Task: estimate the vdW-DF-cx result for delta-yttrium(III) sulfide.
Answer: volume per atom 23.2 A^3/atom
When it is measured, the volume is 23.57 Å³/atom (293 K, diffraction).

Task: estimate the PBE result for spinel MnFe2O4 [Fd-3m].
Answer: single-crystal elastic constant C33 197 GPa, single-crystal elastic constant C44 65.7 GPa and single-crystal elastic constant C66 65.7 GPa

Task: estimate the r2SCAN+rVV10 result for CePt [Cmcm].
Answer: volume per atom 23.6 A^3/atom
Experimentally, CePt (Cmcm) has a volume of 23.78 Å³/atom (diffraction).

Q: What does B3LYP give for perovskite holmium cobaltite?
A: The formation energy is -2.66 eV/atom.

Task: estimate the vdW-DF2 result for L21 Pd2HfGa.
Answer: cell length a 6.603 Å

Task: estimate the PBEsol result for CdCl2-type NiCl2 [R-3m].
Answer: formation energy -0.67 eV/atom
Measurements on it find a formation enthalpy of -305.5 kJ/mol (CdCl2 type).

Task: estimate the rVV10 result for spinel tin nitride [Fd-3m].
Answer: single-crystal elastic constant C33 228 GPa, single-crystal elastic constant C44 119 GPa and single-crystal elastic constant C66 119 GPa

Task: estimate the r2SCAN, at 300 K with vibrations result for DyVO4 [I41/amd].
Answer: volume per atom 13.3 A^3/atom
Experimentally, it has a volume of 13.42 Å³/atom (diffraction).

Q: What does BEEF-vdW give for rutile FeF2 [P42/mnm]?
A: The cell length a is 4.782 Å and the unit-cell edge length c is 3.393 Å.
In experiments on it, a = 4.697, c = 3.309 Å (rutile).

Task: estimate the optB88-vdW result for Pb3(B3O7)(NO3) [Pnma].
Answer: cell length a 10.406 Å, cell length b 8.067 Å and unit-cell edge length c 11.119 Å
As measured, it has a = 10.348, b = 7.891, c = 11.212 Å (293 K, diffraction, on the paper's own axes).

Task: estimate the revPBE+D3 result for filled skutterudite LaRu4P12.
Answer: bulk elastic modulus 186 GPa
Experiment gives it a bulk modulus of 172 GPa (powder, high-pressure synchrotron XRD).

Task: estimate the r2SCAN0 result for bixbyite yttria.
Answer: bulk elastic modulus 156 GPa
Measurements on it find a bulk modulus of 146 GPa (powder, equation of state).